First-principles data

C6H12AgN2O8 (space group P-1, #2) was studied in r2SCAN+SOC, where its calculated energy gap equals 0.00 eV.
Within DFT-HSE06, AuZn2Ga (space group P4/mmm) is found to have a calculated energy gap of 0.00 eV.
MgZnC2N4 (space group R-3m, #166) was studied in DD-r2SCANH, where its calculated min. direct gap equals 5.386 eV.
BaLaTi2O5 (space group P4/mmm) was studied in vdW-DF3-opt2, where its volume equals 13.5 Å^3/atom.
Within AM05, HfRu2Cu (space group P4/mmm, #123) (at 8 GPa) is found to have a density of electronic states g(E) within roughly 0.2 eV on either side of the Fermi level of 1.120 states/eV per atom and an avg. Fermi velocity v_F of 3.365 10⁵ m/s.
AlSr2NbO6 (space group P4/mmm, #123) was studied in DFT-PBEsol (remark: doubtful), where its effective mass of electrons equals 0.40 m_0.
WC-type zirconium monotelluride was studied in RPA@r2SCAN, where its formation enthalpy equals -1.06 eV atom⁻¹.
MoWFe2As4 (space group Pm) was studied in DFT (LDA), where its net magnetic moment μ equals 0.51 μB/atom.
BaSrAu3Ge4As (space group Pmm2, #25) was studied in DFT-PBEsol, where its volume equals 21.8 Å^3/atom.
Within DFT-r2SCAN, palladium monotelluride (PdTe) (space group Fm-3m, #225) is found to have a K_0 of 103 GPa.
Within SCAN, Pd2CuGa (space group P4/mmm) (-0.8% biaxial strain in the (001) plane) is found to have a density of electronic states g(E) within roughly 0.2 eV on either side of the Fermi level of 0.182 states/eV per atom and an avg. Fermi velocity v_F of 6.192 10⁵ m/s.
CoAg6 (space group R-3m, #166) was studied in EAM (force field), where its lowest optical phonon frequency at Γ (imaginary shown as negative) equals 32.49 cm^-1.
Within PET-MAD-S 1.6 (machine-learned potential), Be2Zn2S3Se (space group P3m1) (remark: without LO-TO splitting) is found to have a maximum zone-center phonon frequency (no LO-TO splitting) of 624 cm^-1.
SrCa3Cu4 (space group P3m1) was studied in DFT-r2SCAN, where its a-axis lattice constant equals 4.188 angstrom, its c lattice constant equals 14.53 angstrom, its mass density equals 3.477 g/cm3, its mean nearest-neighbor separation equals 2.743 angstrom, its min. Sr–1NN distance equals 3.183 angstrom and its distance from Sr to its farthest first-shell neighbor equals 3.187 angstrom.
Sr2Ag2SeTeF2 (space group Cm, #8) was studied in DFT-PBEsol (remark: doubtful), where its total (electronic + ionic) dielectric constant equals 15.4.
In the lab, LaAlO3 (R-3c) shows a band gap of 5.6 eV (single crystal, optical measurement). rhombohedral perovskite lanthanum aluminate was studied in DFT-r2SCAN, where its calculated energy gap equals 4.40 eV.
Within DFT (LDA), Sr2BiNbO6 (space group C2/m, #12) (remark: doubtful: it includes the strain energy of another functional's geometry) is found to have a formation enthalpy of -2.98 eV atom⁻¹.
Within rVV10, TaCl3Br (space group C2/m, #12) is found to have a Hill-averaged shear modulus G_H of 9.80 GPa, a Hill-averaged Young's modulus of 25.40 GPa and a Hill-averaged Poisson ratio of 0.296.
La4InSbSe2 (space group P2/m) was studied in SevenNet-l3i5 (machine-learned potential) (remark: without LO-TO splitting), where its maximum zone-center phonon frequency (no LO-TO splitting) equals 145 cm^-1.
Within DFT-HSE06, Ga3Al2P4Sb (space group R3m, #160) is found to have a calculated energy gap of 0.67 eV.
FeCo4Si (space group C2/m) (on the lattice of FeCo4Ga) was studied in DFT-r2SCAN, where its calculated energy gap equals 0.00 eV.
TiScBr6 (space group R-3) was studied in optB88-vdW, where its density of electronic states g(E) within roughly 0.2 eV on either side of the Fermi level equals 0.638 states/eV per atom, its spin polarization near E_F equals 100 % and its max. atomic spin moment m_s equals 0.986 μB.
Within DFT-PBEsol, L21 MnCu2Sb is found to have a net magnetic moment μ of 0.95 μB/atom.
Within r2SCAN+rVV10, ZrTeS4 (space group P2/m, #10) is found to have a calculated energy gap of 1.16 eV.